First-principles data

PET-OMat-S (machine-learned potential) run on Fe6PtCu in P4/mmm, #123 (remark: without LO-TO splitting) finished: top optical phonon = 277 cm⁻¹
r2SCAN meta-GGA run on TiSnSi2O8 in P3, #143, P3 order with 88% unlike pairs (remark: doubtful: it includes the strain energy of another functional's geometry) finished: energy of formation = -2.7 eV per atom
DFT-LDA run on ordered Ba0.5Sr0.5TiO3 in P4/mmm, #123, at 12 GPa finished: lattice constant a = 3.838 Å, lattice constant c = 7.669 Å, density = 6.123 g/cm³, mean distance to the nearest neighbour = 2.066 Å
DFT (PBEsol) run on CaGa2Se4 in I-4 finished: bulk modulus = 29 GPa
DFT (PBE) run on KIr4O8 in I4/m, -3% biaxial strain in the (001) plane finished: strain normal to the (001) plane = 1.162 %
DFT-LDA run on HfZr2TaO8 in P-4m2, -2% biaxial strain in the (100) plane finished: theoretical band gap = 0.0 eV
SevenNet-0+D3(BJ) (machine-learned potential) run on ordered CuIn0.5Al0.5O2 in P-3m1, #164, +1.6% biaxial strain in the (0001) plane finished: volume = 12 Å³ per atom
revPBE run on BaBeTe2 in R-3m (remark: doubtful; without LO-TO splitting) finished: top optical phonon = 452 cm⁻¹
DFT-LDA run on FeAsS in P21/c, -1% biaxial strain in the (100) plane (remark: doubtful) finished: hole mass (harmonic mean over directions) = 0.889 m_e
PBE+D4 run on cubic LaAlO3, -2% biaxial strain in the (111) plane finished: volume = 11 Å³ per atom [experimental value: unstrained LaAlO3 (Pm-3m): volume = 11.08 Å³/atom (diffraction)]
PBE+D3(BJ) run on VMoS2Se2 in P3m1, #156, +1.5% biaxial strain in the (0001) plane (remark: doubtful: the average over energy may be far from the value at the Fermi level itself, and can even change the other way) finished: density of states within about 0.2 eV of the Fermi level = 0.292 states/eV per atom
PBEsol+U run on HfZrGe2O8 in P2, on the lattice of HfZrTi2O8 finished: mean electron mass = 0.57 electron masses
DFT (PBEsol) run on KNbO3 in Amm2 finished: theoretical band gap = 2.2 eV
optB88-vdW run on trigonal GeSb4Te7 (remark: doubtful: it includes the strain energy of another functional's geometry) finished: energy of formation = -0.1 eV per atom [experimental value: formation enthalpy = -135.32 kJ/mol, or -0.11687 eV/atom (layered tetradymite-like, 298 K, silver-saturated, extrapolated from 455-505 K, EMF of galvanic cells)]
LDA (VWN) run on CoPtAl2 in P4/mmm, #123, on the lattice of CoNiAl2 finished: net moment = 0.1 μB per atom
DFT (PBEsol) run on NaBiO3 in R3c, #161 finished: theoretical band gap = 0.5 eV [experimental value: NaBiO3 (R-3): band gap = 2.53 eV]